We ran PBEsol on tetragonal FeRuPt₄Ni₄ (P4mm, No. 99) (biaxial ε∥ = +1.5%, (110) plane) and found that its lattice parameter a is 2.675 Å, its unit-cell parameter c is 18.08 Å, its density is 15.05 g/cm³, its average nearest-neighbour interatomic distance is 2.571 Å, its shortest bond length from Ru to its first coordination sphere is 2.675 Å and its longest Ru–X distance (X = first-shell neighbor) is 2.721 Å. We ran r2SCAN on monoclinic ordered CsPbI₀.₇₅Cl₂.₂₅ (Pm, No. 6) and found that its lattice parameter a is 9.563 Å, its b-axis length is 4.549 Å, its unit-cell parameter c is 17.20 Å, its density is 4.573 g/cm³, its average nearest-neighbour interatomic distance is 3.030 Å and its conventional unit-cell parameter β is 91.70 degrees. We ran r2SCAN on hexagonal MoNi₇ (P-6m2, No. 187) (biaxial ε∥ = -1%, (0001) plane) and found that its lattice parameter a is 4.951 Å, its unit-cell parameter c is 4.095 Å, its density is 9.681 g/cm³, its average nearest-neighbour interatomic distance is 2.456 Å, its shortest bond length from Mo to its first coordination sphere is 2.475 Å and its longest Mo–X distance (X = first-shell neighbor) is 2.510 Å. We ran PBEsol on FePt5 (C2/m) (-2% biaxial strain in the (100) plane) and found that its lattice parameter a is 12.26 Å, its b-axis length is 2.681 Å, its unit-cell parameter c is 5.369 Å, its density is 19.91 g/cm³, its average nearest-neighbour interatomic distance is 2.662 Å and its shortest bond length from Fe to its first coordination sphere is 2.681 Å. When orthorhombic Mg₃MnO₄ (Pmmm, No. 47) (biaxial ε∥ = +0.8%, (010) plane) is calculated with PBEsol, the lattice parameter a is 3.024 Å, the b-axis length is 4.232 Å, the unit-cell parameter c is 6.100 Å, the density is 4.081 g/cm³, the average nearest-neighbour interatomic distance is 2.109 Å and the shortest bond length from Mn to its first coordination sphere is 2.116 Å. We ran r2SCAN on monoclinic NiCu₉ (Cm, No. 8) (-1% uniaxial strain parallel to [001]) and found that its lattice parameter a is 15.51 Å, its b-axis length is 2.535 Å, its unit-cell parameter c is 5.940 Å, its density is 9.235 g/cm³, its average nearest-neighbour interatomic distance is 2.500 Å and its shortest bond length from Cu to its first coordination sphere is 2.487 Å. As measured, C3H12GaN (R3m) at ambient pressure has a = 9.297, c = 6.665 Å (150 K, diffraction). When C3H12GaN (R3m) (at 2 GPa) is calculated with HSE06+D3, the lattice parameter a is 8.720 Å, the unit-cell parameter c is 6.289 Å, the density is 1.586 g/cm³, the average nearest-neighbour interatomic distance is 1.221 Å, the shortest bond length from H to its first coordination sphere is 1.089 Å and the longest H–X distance (X = first-shell neighbor) is 1.555 Å. We ran HSE06 on monoclinic Cu₄AlGa₂BS₈ (C2, No. 5) and found that its lattice parameter a is 7.447 Å, its b-axis length is 10.13 Å, its unit-cell parameter c is 7.465 Å, its density is 4.055 g/cm³, its average nearest-neighbour interatomic distance is 2.170 Å and its conventional unit-cell parameter β is 90.15 degrees.